First-principles data

crystal; symmetry; method; result; experimental value
BaCu₈Mg₂V₆O₂₆; #6; r2SCAN+U; "computed smallest direct gap 0.86 eV; computed Eg^SOC 0.82 eV"; -
CuMgInTe₃; #122; HSE06 hybrid DFT; computed smallest direct gap 1.46 eV; -
Ca2ZnN2; I4/mmm; HSE06 hybrid DFT; computed smallest direct gap 1.97 eV; smallest direct gap 1.9 eV (crystalline Ca2ZnN2, powder)
aragonite CaCO3; Pnma; HSE06 hybrid DFT; "computed smallest direct gap 6.26 eV; crystallographic density Dx 2.91 g/cm³; formation energy with respect to competing phases 21 meV/atom"; density 2.93 g/cm³ (aragonite, mineral specific gravity)
Ca₂Cr₂O₅; #46; r2SCAN+U; computed smallest direct gap 1.16 eV; -
ScIn3S6; R3; r2SCAN meta-GGA; computed smallest direct gap 2.02 eV; -
ordered Cd₀.₇₅Zn₀.₂₅Se; #215; r2SCAN meta-GGA; computed smallest direct gap 1.18 eV; -
Nb₂O₂(Se₂O₅)(SeO₃)₂; #7; HSE06 hybrid DFT; computed smallest direct gap 3.71 eV; -
CdZnSi₂P₄; #121; HSE06 hybrid DFT; computed smallest direct gap 1.42 eV; -
TiTaSbO₆; #9; r2SCANh; "computed smallest direct gap 3.56 eV; computed Eg^SOC 3.53 eV; crystallographic density Dx 6.74 g/cm³; formation energy with respect to competing phases 9 meV/atom"; -
Rb₃SbSe₄; #62; r2SCAN+rVV10; computed smallest direct gap 1.79 eV; -
Cu2ZnSnTe2Se2; P1; HSE06 hybrid DFT; computed smallest direct gap 0.72 eV; -
ordered PtSe₀.₂₅S₀.₇₅; #115; HSE06 hybrid DFT; computed smallest direct gap 1.56 eV; -
RbK2Ag3As2; R-3m; HSE06 hybrid DFT; computed smallest direct gap 1.62 eV; -
GeSi₂O₆; #15; HSE06 hybrid DFT; "computed smallest direct gap 6.76 eV; crystallographic density Dx 2.79 g/cm³; formation energy with respect to competing phases 21 meV/atom"; -
Ag₂HgSiSe₄; #31; HSE06 hybrid DFT; "computed smallest direct gap 1.02 eV; computed Eg^SOC 1.01 eV; crystallographic density Dx 6.07 g/cm³; formation energy with respect to competing phases -6 meV/atom"; -
magnesium metaborate (MgB₂O₄); #60; HSE06 hybrid DFT; computed smallest direct gap 7.38 eV; -
Cu2InGaTe4; I-42m; HSE06 hybrid DFT; computed smallest direct gap 0.80 eV; Cu2InGaTe4 (alloy, I-42d): band gap 1.27 eV (film, optical absorption)
Bi₃AsTe₃S₃; #160; HSE06 hybrid DFT; computed smallest direct gap 0.40 eV; -
CuCd₂GaTe₄; #121; HSE06 hybrid DFT; computed smallest direct gap 1.29 eV; -
hexagonal digallium trisulfide; -; r2SCANh; "computed smallest direct gap 2.98 eV; computed Eg^SOC 2.97 eV; crystallographic density Dx 3.57 g/cm³; formation energy with respect to competing phases -33 meV/atom"; "Ga2S3 (monoclinic, Cc): band gap 3.05 eV (single crystal, 300 K, thermoreflectance); Ga2S3 (α): density 3.65 g/cm³"
Li₂ZnF₄; #74; HSE06 hybrid DFT; computed smallest direct gap 7.52 eV; -
distrontium copper trioxide (Sr₂CuO₃); #71; r2SCAN+U; "computed smallest direct gap 1.84 eV; computed Eg^SOC 1.73 eV"; band gap 1.5 eV (single-chain cuprate)
KSnAs; P63mc; HSE06+D3; "computed smallest direct gap 1.17 eV; computed Eg^SOC 1.12 eV; crystallographic density Dx 4.35 g/cm³; formation energy with respect to competing phases -30 meV/atom"; band gap 0.65 eV (powder, diffuse reflectance)
bismuth oxysulphide (Bi₂O₂S); #58; HSE06 hybrid DFT; computed smallest direct gap 1.94 eV; -
Mg₂CdO₃; #164; r2SCAN0; "computed smallest direct gap 5.12 eV; crystallographic density Dx 5.60 g/cm³; formation energy with respect to competing phases 58 meV/atom"; -
2H-zinc monoselenide; -; HSE06 hybrid DFT; computed smallest direct gap 2.52 eV; band gap 2.83 eV (wurtzite, 300 K, direct)
Y₄Zr₃O₁₂; #2; r2SCAN0; "computed smallest direct gap 7.14 eV; crystallographic density Dx 5.49 g/cm³; formation energy with respect to competing phases -12 meV/atom"; -
SrZnPF; P4/nmm; HSE06 hybrid DFT; computed smallest direct gap 1.71 eV; -
ZnGaPS; Pmn21; HSE06 hybrid DFT; computed smallest direct gap 2.85 eV; -
AlSe; P63/mmc; HSE06 hybrid DFT; computed smallest direct gap 2.88 eV; -
NaCuHfSe₃; #62; HSE06 hybrid DFT; computed smallest direct gap 1.13 eV; NaCuHfSe3 (P21/m): band gap 1.3 eV (powder, diffuse reflectance)